Computed values

[HSE] 3C-AlN, +1.2% shear strain between [001] and [110]: theoretical smallest valence-to-conduction band gap at the same k-point = 5.523 eV, elastic strain energy = 0.909 meV/atom, tangential stress = 2.333 GPa; vs experiment: AlN (F-43m): smallest direct gap = 5.93 eV (film, spectroscopic ellipsometry)
[OFR2] HfTiNb2Ge2 in I4mm: DOS within ~0.2 eV of EF = 0.517 states/eV per atom
[HSE] CdRbCl3 in #194, +1.5% biaxial strain in the (10-10) plane, other dimensions held: theoretical bandgap = 4.87 eV
[MACE-MPA-0 (machine-learned potential)] GaCo2FeC in #123: average volume per atom = 10.6 Å3/atom
[GGA-PBEsol] BaO3 in Aea2, at 2.5 GPa (remark: without LO-TO splitting): highest-frequency Γ mode without LO–TO splitting = 926 cm^-1
[revPBE0] Zn3HgSTe3 in #156, +2.4% biaxial strain in the (10-10) plane, other dimensions held: theoretical bandgap = 1.09 eV
[r²SCAN] VCu3S3Se in #160, -0.75% uniaxial strain along [11-20]: c = 9.245 Å, crystal density = 4.345 g cm⁻³, mean nearest-neighbour (NN) spacing = 2.248 Å, shortest Cu nearest-neighbour distance = 2.273 Å, longest Cu bond length in the first coordination shell = 2.735 Å, mean transverse strain ε_trans = 0.205 %
[r²SCAN] InTl2CsCl6 in #146, on the lattice of CsK2InCl6: min. optical phonon freq. at Γ (imag. as negative) = 28.20 cm^-1
[DD-RSH-CAM] CdFrCl3 in #221: theoretical smallest valence-to-conduction band gap at the same k-point = 5.158 eV
[LDA] Sn2Al2Ba in #139: average volume per atom = 26.1 Å3/atom
[r²SCAN] Cu2AgFrSe2 in #12: electron band mass = 0.49 mₑ
[OFR2] Al2VNb in #139: DOS within ~0.2 eV of EF = 0.608 states/eV per atom, ⟨vF⟩ = 4.552 10⁵ m/s
[r2SCAN+D3(BJ)] beta-TiBr3: a-axis lattice constant = 6.608 Å, c = 5.902 Å, crystal density = 4.280 g cm⁻³, mean nearest-neighbour (NN) spacing = 2.556 Å, shortest Br nearest-neighbour distance = 2.556 Å, longest Br bond length in the first coordination shell = 2.556 Å; vs experiment: a = 6.595, c = 6.095 Å (powder); TiBr3 (phase not stated): density = 4.4 g/cm³
[LDA] Zn2Sr in #191: theoretical bandgap = 0.00 eV
[MACE-MPA-0 (machine-learned potential)] RbHI2 in #140: bulk modulus = 10 GPa
[PET-OMat-S+D3(BJ) (machine-learned potential)] Sn4HfS6Se4 in #156, +1.5% biaxial strain in the (0001) plane: elastic strain energy = 4.376 meV/atom, average in-plane stress (tensile positive) = 1.906 GPa
[GGA-PBEsol] AgLiP2 in #12: bulk modulus = 40 GPa
[HSE] PtRhTi2Ge2 in #187: formation enthalpy = -0.87 eV per atom
[HSE] Zr4C3P in #221: formation enthalpy = -0.93 eV per atom
[MACE-MPA-0 (machine-learned potential)] AlAcK2Se4 in #10: min. optical phonon freq. at Γ (imag. as negative) = -89.92 cm^-1
[GGA-PBEsol] ZnAu2SiS4 in #31, -1.2% biaxial strain in the (001) plane: min. optical phonon freq. at Γ (imag. as negative) = -32.32 cm^-1
[r2SCAN+rVV10] SnW2P in #99: theoretical bandgap = 0.00 eV
[HSE] VZnCaO4 in #74: largest on-site spin moment = 0.791 Bohr magnetons
[HSE] AgAu5 in #65, +1% uniaxial strain along [010], other dimensions held: DOS within ~0.2 eV of EF = 0.224 states/eV per atom